According to DFT (LDA), MgMnTe2 (P3m1) (remark: doubtful: the gap is so narrow that the bands may be crossed or inverted) has a computed band gap of 0.1 eV. According to PBE0, ordered MnPS1.5Se1.5 (Cm) has a net magnetic moment of 0.0 μB/atom. According to DFT-PBEsol, ordered Sc0.25Ga0.375Al0.375N (Pm) has a volume of 12 Å³/atom. At the AM05 level, Co7Cu (C2/m) shows a density of states within about 0.2 eV of the Fermi level of 1.113 states/eV per atom, a spin polarisation near the Fermi level of -73.00 % and a largest spin moment on one atom of 1.621 μB. At the SevenNet-l3i5 (machine-learned potential) level, SnGeSiN4 (Pm) ((100)-plane biaxial strain: -0.5%) shows an energy relative to the unstrained cell of 0.474 meV/atom and a mean in-plane stress, positive in tension of -1.123 GPa. According to MACE-MPA-0 (machine-learned potential), Mn3FeSi4 (R3) (uniaxial strain ∥ [0001]: +2%, transverse dimensions constant) has an energy relative to the unstrained cell of 4.568 meV/atom and a uniaxial stress, positive in tension of 6.232 GPa. According to MACE-MPA-0 (machine-learned potential), NaFeNb2O6 (P4/mmm) has an elastic constant C44 of 50.31 GPa, a Poisson's ratio (Hill average) of 0.314, a longitudinal speed of sound in a polycrystal of 7.846 km/s, a transverse speed of sound in a polycrystal of 4.084 km/s and an elastic Debye temperature of 579.8 K. At the PET-OMAD-S (machine-learned potential) level, Lu2ScMg9 (P-3m1) shows an elastic constant C11 of 72.60 GPa, an elastic constant C12 of 34.86 GPa, an elastic constant C13 of 15.75 GPa, an elastic constant C33 of 99.73 GPa and an elastic constant C44 of 10.80 GPa. According to RPBE, LiBiCl6 (R-3) (+2% strain applied along the [0001] axis) has a computed smallest direct gap of 0.766 eV. At the PBE+D3(BJ) level, ordered W0.75Mo0.25S1.5Se0.5 (Imm2) ((010)-plane biaxial strain: +1%) shows a mean electron effective mass of 0.56 m_e. According to DFT-r2SCAN, ordered Mg0.5Zn0.5O (P-4m2) ((110)-plane biaxial strain: -1.6%) has a hole mass (harmonic mean over directions) of 0.894 m_e, an energy relative to the unstrained cell of 2.145 meV/atom and a mean in-plane stress, positive in tension of -1.828 GPa. Experiment gives Au (Fm-3m) a volume of 16.96 Å³/atom (diffraction). At the DFT-PBE level, gold (Au) (Im-3m) shows a volume of 18 Å³/atom.